Q: What does HSE06@PBE give for SnSiO4 (P2_1/c, #14) ((001) biaxial strain, ε = -2.4%)?
A: The calculated Eg is 4.39 eV.

Q: What does HSEsol give for Pb2SnTiO6 (P4mm, #99) ((001) biaxial strain, ε∥ = +2%, ε⊥ = 0)?
A: The calculated Eg is 3.30 eV.

Q: What does revPBE give for an isolated sheet of Bi2Te3?
A: The calculated Eg is 0.99 eV.

Q: What does PBEsol give for Sn2Ta2O7 (Fd-3m, #227)?
A: The calculated Eg is 1.46 eV.

Task: estimate the PBE result for InGaSc2N4 (P3m1, #156).
Answer: calculated Eg 1.34 eV

Q: What does PBE0@PBE give for YGa2AlN4 (Pm, #6)?
A: The calculated Eg is 3.62 eV.

Q: What does HSEsol give for Sn4S7Se (R3m)?
A: The calculated Eg is 1.69 eV.

Task: estimate the HSE06 result for a sheet of SnZnSSe.
Answer: calculated Eg 0.68 eV

Q: What does WC give for Ga2AlAs3 (I-4m2)?
A: The calculated Eg is 0.78 eV.

Q: What does GW (G0W0@PBE) give for NaBiHf2O6 (P4/mmm, #123) (under 20 GPa pressure)?
A: The calculated Eg is 3.32 eV.

Task: estimate the PBE0@PBE result for GaAlPSb (I2_12_12_1, #24).
Answer: calculated Eg 1.65 eV

Task: estimate the PBEsol+U result for greenockite (CdS).
Answer: calculated Eg 1.08 eV
In the lab, it shows a band gap of 2.42 eV.

Task: estimate the PBEsol result for HfTiZr2O8 (C222, #21).
Answer: calculated Eg 2.94 eV

Task: estimate the HSE06@PBE result for NaLiClI (R3m, #160).
Answer: calculated Eg 4.18 eV

Task: estimate the revPBE result for IrCo2Ni (R-3m, #166) (using the FeCo2Ni cell parameters).
Answer: calculated Eg 0.00 eV

Q: What does PBE give for AuGaSe2 (P3m1, #156) (under 1 GPa pressure)?
A: The calculated Eg is 0.00 eV.

Q: What does GW (G0W0@PBEsol) give for Ga4TeSe2S (P3m1, #156)?
A: The calculated Eg is 1.23 eV.

Task: estimate the MS2 result for Na4SbTaAs4 (I222, #23).
Answer: calculated Eg 1.30 eV

Q: What does HSE06 give for cubic antiperovskite Na3OCl?
A: The calculated Eg is 3.78 eV.

Q: What does HSE06@PBE give for InGaAlN3 (P3m1) (+0.75% biaxial strain in the (11-20) plane)?
A: The calculated Eg is 2.25 eV.

Task: estimate the PBEsol result for LiNbO2S (Cc, #9) ((001) biaxial strain, ε = +1.5%).
Answer: calculated Eg 0.62 eV

Q: What does HSEsol give for Na3CuI4 (R-3m, #166)?
A: The calculated Eg is 3.23 eV.

Task: estimate the GFN1-xTB (tight binding) result for Mo2S3Se (P2_1/m, #11) (under uniaxial strain of +1% in the [010] direction) (remark: doubtful: it relaxed to a cell whose proportions differ from the given one's by over 8%).
Answer: calculated Eg 1.00 eV
Measurements on Mo2S3Se (alloy, P63/mmc) find an optical gap of 1.79 eV (1 layer, photoluminescence).

Task: estimate the PBEsol result for InGaZnO4 (R3m, #160) ((0001) biaxial strain, ε∥ = +2.4%, ε⊥ = 0).
Answer: calculated Eg 1.01 eV
In experiments on unstrained InGaZnO4 (R-3m), the band gap is 3.5 eV (single crystal).

Q: What does PBE0 give for Hg2SSe (P3m1, #156) ((0001) biaxial strain, ε∥ = -2.25%, ε⊥ = 0)?
A: The calculated Eg is 0.69 eV.

Task: estimate the r2SCAN result for tetragonal BaO2 (I4/mmm).
Answer: calculated Eg 2.69 eV

Q: What does PBE give for Fe3CdSn (R3m) (+1.5% biaxial strain in the (0001) plane, other dimensions held)?
A: The calculated Eg is 0.00 eV.

Task: estimate the GW (G0W0@PBE) result for cubic HfO2.
Answer: calculated Eg 5.33 eV
As measured, HfO2 (phase not stated) has a band gap of 5.6 eV (approximate, gate dielectric).

Task: estimate the PBE+D3(BJ) result for Ba3C (P6_3/mcm, #193).
Answer: calculated Eg 0.00 eV

Task: estimate the PBE result for a sheet of V3GeSe8.
Answer: calculated Eg 0.00 eV

Q: What does MS2 give for Ge2COS (Cc, #9) ((001) biaxial strain, ε∥ = +1.5%, ε⊥ = 0)?
A: The calculated Eg is 1.66 eV.

Task: estimate the GLLB-SC result for CdTeMoO6 (P-42_1m, #113) ((001) biaxial strain, ε∥ = -4.5%, ε⊥ = 0).
Answer: calculated Eg 4.17 eV
In the lab, unstrained CdTeMoO6 (tetragonal, P-421m) shows a band gap of 3.59 eV.